DFT results

1. Rb₄IrO₄ in No. 12, lattice fixed to that of Cs₄IrO₄: HSE06 magnetic moment 0.33 μB/atom
2. L12 FePd₃: MS-PBEl magnetic moment 1.11 μB/atom [observed: saturation moment per atom = 1.1 μB (Cu3Au type, atomically ordered, low temperature)]
3. RhAu in No. 141, lattice fixed to that of RhPt: r²SCAN magnetic moment 0.52 μB/atom
4. CsMnSe₂ in No. 119: r2SCAN+SOC magnetic moment 1.00 μB/atom
5. BaTiMnAs₂O in No. 47: AM05+U magnetic moment 0.77 μB/atom
6. Pb₂FeO₂F₂ in No. 139: HSE06 magnetic moment 0.57 μB/atom
7. CaRuO₄ in No. 88, -0.5% equibiaxial strain in (001): r2SCAN+rVV10 magnetic moment 0.00 μB/atom
8. Mn₅Ru in No. 65: vdW-DF (remark: doubtful: the run may have ended in a false, metastable or unconverged electronic or spin state) magnetic moment 0.08 μB/atom
9. TiFe₄Au in No. 216: r²SCAN (remark: doubtful) magnetic moment 1.48 μB/atom
10. GdCo₃Pt₂ in No. 191: PBEsol magnetic moment 2.00 μB/atom
11. Ni₂AgAu in No. 10: LDA magnetic moment 0.13 μB/atom
12. MnIr₈ in No. 139: LDA magnetic moment 0.13 μB/atom
13. HfRh₂Fe in No. 123: r²SCAN (remark: not the ground state) magnetic moment 0.95 μB/atom
14. MoAlO₄ in No. 65, lattice fixed to that of MoInO₄: r²SCAN magnetic moment 0.17 μB/atom
15. HfCo₂Ag in No. 123, lattice fixed to that of HfCo₂Cu: BLYP magnetic moment 0.19 μB/atom
16. NbNi₂ in No. 191, lattice fixed to that of MoNi₂: BEEF-vdW magnetic moment 0.00 μB/atom
17. Cd3Mn3Se4Te2 in P3m1: r²SCAN (remark: not the ground state) magnetic moment 1.25 μB/atom
18. Mg₂Co₃As in No. 166: PBEsol magnetic moment 0.33 μB/atom
19. VPd5 in Cmmm: WC magnetic moment 0.14 μB/atom
20. CdI2-type VI₂ in No. 164, under uniaxial strain of +1.5% in the [11̄00] direction: HSE06+D3 magnetic moment 1.00 μB/atom
21. TiPdNiGa in F-43m, on the lattice of TiPdNiAl: BLYP magnetic moment 0.00 μB/atom
22. PdCo₈ in No. 139, +3% equibiaxial strain in (001): HSEsol (remark: doubtful: the cells may be in different spin or electronic states, so their differences needn't come from the stated change) magnetic moment 1.80 μB/atom
23. CrPdFe3Ni in R3m: AM05 magnetic moment 1.61 μB/atom
24. CdMoF₆ in No. 148: HSE06 (remark: doubtful: it relaxed to a cell whose proportions differ from the given one's by over 8%) magnetic moment 0.25 μB/atom
25. VMn₃In₂C₂ in No. 156: r²SCAN magnetic moment 0.99 μB/atom
26. ErAuCu₄ in No. 216: LDA+U magnetic moment 0.50 μB/atom
27. Fe2GaAl in I4/mmm: TASK magnetic moment 1.09 μB/atom
28. Sr₂Cr₂OSe₂F₂ in No. 139, pressure: 12 GPa: HSE06 magnetic moment 0.89 μB/atom
29. CsOsF₆ in No. 166: optB86b-vdW magnetic moment 0.38 μB/atom
30. inverse Heusler Mn₂CoSi: OFR2 (remark: doubtful) magnetic moment 0.75 μB/atom
31. Heusler TiCo₂Al in No. 225, +3.6% biaxial strain in (001), no Poisson relaxation: PBEsol magnetic moment 0.25 μB/atom [observed: unstrained TiCo2Al (Fm-3m): saturation moment per atom = 0.185 μB]
32. VN₂F₄ in No. 2: rVV10 magnetic moment 0.14 μB/atom